Computed values

Crystal; Symmetry; System; Functional; Remark; Result; experiment
In displaced from its lattice site in InAs at +2.5% strain; -; -; PBEsol with the dimer method; -; activation barrier for pair recombination 0.377 eV; -
CCr3Ge; Cmcm; -; DFT-r2SCAN; -; "crystallographic density Dx 6.77 g/cm^3; energy relative to competing phases -6 meV atom⁻¹; cohesive energy per atom 4.43 eV per atom; density of states at the Fermi level 0.45 per eV per atom"; -
BiCl4Nd3O4; Pmm2; -; DFT-r2SCAN; -; depth of the in-gap state of the self-trapped hole 1.02 eV; -
AgBa2Pd; Fm-3m; (210) slab; DFT-r2SCAN; -; vacuum work function 2.09 eV; -
sodium-doped SnSe with a dopant concentration of 10^19.6 cm⁻³, grown at 550 °C with anion share 1 and a hydrogen partial pressure of 10^0 bar; -; -; our DFT code (r2SCAN); in holes, at the solubility limit; log10 of the doping limit per cubic centimeter 20.47; -
CaCu2O4; I4_1/amd; -; DFT-r2SCAN; -; theoretical smallest direct gap 1.30 eV; -
ThCu2P2; P-3m1; -; DFT-r2SCAN; -; "crystallographic density Dx 7.74 g/cm^3; energy relative to competing phases 27 meV atom⁻¹; cohesive energy per atom 4.98 eV per atom"; -
beryllium silicate; I-42d; -; DFT-r2SCAN; -; volume 8.1 Å^3/atom; Be2SiO4 (R-3): volume 8.82 Å³/atom (diffraction)
CuRh3Sn2; P-3m1; (0001) slab; RPBE; -; C adsorption energy (RPBE) 2.36 eV; -
RhTaO4; I41md; -; DFT-r2SCAN; -; "modulus of rigidity (G) 94 GPa; Young's modulus 250 GPa"; -
tristrontium silicate; I4/mcm; -; DFT-r2SCAN; -; ΔHf -3.21 eV per atom; -
H–Si–S–Si–Br dimers; -; -; VASP (PBE, half hole); -; Si 2p core-level shift of the right atom 1.25 eV; -
SnO:Na ([Na] = 10^15.4 cm⁻³, growth temperature 450 °C, anion share 0.2); -; -; VASP (PBEsol with hybrid band edges); in holes, at the solubility limit; log10 of the doping limit per cubic centimeter 18.39; -
Br2FRb; P4/mmm; -; DD-r2SCANH with spin-orbit coupling; -; theoretical band-gap energy 4.09 eV; -
YThNi4; P4/nmm; -; DFT-r2SCAN; -; net magnetic moment μ 0.00 μ_B/atom; -
Sr4P6N12Se; I-43m; ion: Cu, by: interstitial, directions: 1; r2SCAN (on a learned potential's structures, which DFT didn't relax again where its forces were small, with any size correction from that potential's own relaxations); -; Em(Cu_i) 2.60 eV; -
H3C–Si–O–Si–H surface dimer under +1.5% strain; -; -; DFT-PBE; -; strain plus steric repulsion energy 0.17 eV per dimer; -
SeTe2Zn3; P3m1; -; DFT-HSE06; -; theoretical smallest direct gap 1.61 eV; -
PtAu2In2; P-3m1; -; r2SCAN+rVV10; -; volume 20.6 Å^3/atom; -
Ca3N8P2Si2; P-4; -; DFT-r2SCAN; -; volume 12.2 Å^3/atom; -
H3C-Si-O-Si(NH)-OH dimer structure; -; -; Quantum ESPRESSO (PBE, equivalent core); -; "2p core-level shift (CLS) of the left silicon atom 1.34 eV; Si 2p core-level shift of the right atom 2.04 eV"; -
IrPS; P2_13; -; TASK; -; theoretical direct–fundamental bandgap difference (TASK) 0.49 eV; -
TlGaF4; C2/c; -; r2SCAN+rVV10; -; "self-trapping energy EST for electrons 0.07 eV; depth of the electron polaron state below the conduction band minimum 2.49 eV"; -
Pd2Pt4Si3; C2/m; (001) slab; PET-MAD, on a structure that it relaxed and DFT didn't; -; "MLIP adsorption energy E_ads of O at the MLIP-relaxed geometry 0.48 eV; CO adsorption energy from relaxation with a machine-learned potential -1.00 eV; adsorption energy difference E_ads(O) − E_ads(CO) from MLIP relaxations 1.48 eV"; -
Bi2Ra2Zn; Ibam; -; r2SCAN+rVV10; -; net magnetic moment μ 0.00 μ_B/atom; -
AuH2K; P4/mmm; -; DFT-r2SCAN; -; volume 17.5 Å^3/atom; -
germanium disulfide; P4_2/nmc; (001) slab; r2SCAN+rVV10; -; γ_surf 0.15 J/m^2; -
ordered Ga1.5Al0.5O3; Cm; -; DFT-r2SCAN; -; net magnetic moment μ 0.00 μ_B/atom; -
CuFe2S6; P2_12_12; -; r2SCAN+rVV10; -; ΔHf -0.42 eV per atom; -
ordered Zr0.5Ti0.5Ge0.5Si1.5; Pmma; (001) slab; DFT-r2SCAN; on (001), nearest to Ge; "activation barrier Ea for dissociative adsorption of H2(g) calculated with the r2SCAN functional 0.83 eV; ETS for H2 dissociation in r2SCAN 0.83 eV; r2SCAN final-state (FS) energy of H2 split into neighbouring adsorbates -0.07 eV"; -
AlBaInTe4; P4/nbm; -; r2SCAN+rVV10; -; ΔHf -1.00 eV per atom; -
CuBr:Li ([Li] = 10^15.1 cm⁻³, growth temperature 280 °C, anion share 1); -; -; VASP (PBEsol with hybrid band edges); -; "log₁₀(p/cm⁻³) 15.93; acceptor level above the valence band maximum 0.238 eV; log₁₀(compensating charge density/cm⁻³) 19.74; thermodynamic supersaturation -0.761 eV"; -